intermetallic Ni<sub>3</sub>Sn<sub>2</sub>Bi [Cmcm]
functional: vdW-DF2
electronic DOS in a window of about ±0.4 eV centered on the Fermi energy: 0.526 states/eV per atom

intermetallic Ti<sub>3</sub>VRh<sub>4</sub> [I4/mmm]
functional: GGA-PBEsol
lowest Γ-point phonon frequency excluding acoustic modes (imaginary reported as negative): -98.50 cm-1

CuAu-I ordered InGaAs<sub>2</sub> [P-4m2]
functional: DFT-LDA
mean atomic volume: 24.7 Å³/atom

rubidium lithium zinc telluride (RbLiZnTe<sub>2</sub>) [I-4m2], on the lattice of KLiZnTe2
functional: EV93
remark: doubtful
direction-averaged hole mass m<sub>h</sub> (harmonic mean): 0.636 mₑ

CuGaSi<sub>2</sub>O<sub>6</sub> [R3]
functional: DFT-LDA
formation enthalpy: -2.40 eV/atom

lutetium zinc silicide (Lu<sub>3</sub>Zn<sub>4</sub>Si<sub>2</sub>) [P-62m]
functional: PET-OMAD-S (machine-learned potential)
incompressibility: 92 GPa

Ti4CrMoNi2 [P4/mmm]
functional: PET-OMat-S (machine-learned potential)
remark: without LO-TO splitting
highest-frequency Γ mode without LO–TO splitting: 279 cm-1

lithium thallium telluride (LiTlTe<sub>2</sub>) [I-42d]
functional: GGA-PBEsol
mean atomic volume: 33.3 Å³/atom

Y<sub>3</sub>PSb<sub>2</sub> [P-3m1]
functional: GGA-PBEsol
formation enthalpy: -1.34 eV/atom

intermetallic NbMoCo [I4mm]
functional: GGA-PBEsol
remark: without LO-TO splitting
highest-frequency Γ mode without LO–TO splitting: 261 cm-1

intermetallic HfPdNiAl [F-43m], on the lattice of HfPdAuAl
functional: GGA-PBEsol
electronic DOS in a window of about ±0.2 eV centered on the Fermi energy: 0.697 states/eV per atom
average Fermi velocity: 4.179 10⁵ m/s
maximum site-projected spin moment: 0.000 μB

intermetallic Ti<sub>3</sub>MoAl<sub>2</sub> [Cmmm], +3% biaxial strain in the (100) plane, other dimensions held
functional: r²SCAN
electronic DOS in a window of about ±0.4 eV centered on the Fermi energy: 0.598 states/eV per atom
E(ε) − E(0): 26.75 meV per atom
mean biaxial stress (tension positive): 8.805 GPa

Pt7Ni4 [P-1], -2% biaxial strain in the (010) plane
functional: r²SCAN
electronic DOS in a window of about ±0.4 eV centered on the Fermi energy: 1.049 states/eV per atom
spin polarisation of the electronic states near the Fermi level: -46.63 %
maximum site-projected spin moment: 0.951 μB

As2Sb2Se3Te3 [P2/m]
functional: rVV10
mean atomic volume: 29.5 Å³/atom

lanthanum vanadium oxide (LaV<sub>2</sub>O<sub>6</sub>) [C2/m], +3% biaxial strain in the (010) plane
functional: HSE
maximum site-projected spin moment: 0.576 μB

plutonium silicide (PuSi<sub>3</sub>) [Pm-3m]
functional: GGA-PBEsol
remark: not the ground state
formation enthalpy: -0.54 eV/atom

CuF3 [C2/m]
functional: vdW-DF-C09
remark: doubtful: the run may have ended in a false, metastable or unconverged electronic or spin state
calculated bandgap energy: 0.00 eV

beta-UCdO<sub>4</sub>, +2.4% uniaxial strain along [001], other dimensions held
functional: r²SCAN
lowest Γ-point phonon frequency excluding acoustic modes (imaginary reported as negative): 101.6 cm-1
orientationally averaged electronic relative permittivity ε<sub>r</sub>,∞: 4.888
static refractive index n(0) averaged over directions: 2.211

In5GaAs3Sb3 [Pmm2]
functional: LAK
remark: doubtful: the gap is so narrow that the bands may be crossed or inverted
calculated bandgap energy: 0.13 eV

UGeSe [I4/mmm]
functional: r²SCAN
remark: doubtful
mean atomic volume: 22.6 Å³/atom
expt.: volume 21.87 Å³/atom (diffraction)

CdZnCr3O8 [P63mc]
functional: PBE+U
cell parameter a: 5.963 Å
cell parameter along the c axis: 9.861 Å

K<sub>5</sub>AuO<sub>2</sub>Se [P4/mmm]
functional: HSE
calculated bandgap energy: 2.63 eV

tungsten iridium nickel germanide (WIrNi<sub>2</sub>Ge<sub>2</sub>) [P4mm]
functional: HSE
formation enthalpy: -0.03 eV/atom

YbPt5 [P6/mmm]
functional: PET-OMat-S (machine-learned potential)
lowest Γ-point phonon frequency excluding acoustic modes (imaginary reported as negative): -27.51 cm-1